DFT results

1. In₃Al₂P₅ [C2]: PBEsol volume 23.2 Å³ per atom
2. Sr₃GeN₃ [R-3]: r2SCAN volume 19.0 Å³ per atom
3. Hf2ZrVN4 [R3m]: PBEsol volume 10.8 Å³ per atom
4. strontium phosphide [P-3m1]: PET-OMAD-S (machine-learned potential) volume 29.6 Å³ per atom
5. Ba₄Zn₆TlGaSn₈ [I-42m]: PET-OMat-S (machine-learned potential) volume 27.5 Å³ per atom
6. Au₃SnBiSb [Cmcm]: optB88-vdW volume 25.2 Å³ per atom
7. β-boron oxide [Cmc2₁]: PET-OMAD-S (machine-learned potential) volume 7.5 Å³ per atom [experiment: B2O3 (P3121): volume 9.05 Å³/atom (diffraction)]
8. Mo₈Co₅Ir₃ [Fmm2]: SevenNet-0 (machine-learned potential) volume 13.8 Å³ per atom
9. Ta₂NbMoCo₂ [Fmm2]: HSE06 volume 14.8 Å³ per atom
10. ScNbGe [I4/mmm]: r2SCAN volume 18.9 Å³ per atom
11. BaPdS2 [Cmcm]: HSE06 volume 25.8 Å³ per atom
12. Zr6CuAs2 [P-62m]: PET-OMAD-S (machine-learned potential) volume 19.1 Å³ per atom
13. Au₅Cu₄Ge [P4/mmm]: r2SCAN volume 15.2 Å³ per atom
14. HfTiAsP [P-3m1]: r2SCAN volume 17.5 Å³ per atom
15. Ba₂YS₃ [C2/m]: SevenNet-l3i5 (machine-learned potential) volume 28.6 Å³ per atom
16. Ba₂SrAg₁₂ [Fmmm]: MACE-MPA-0 (machine-learned potential) volume 25.5 Å³ per atom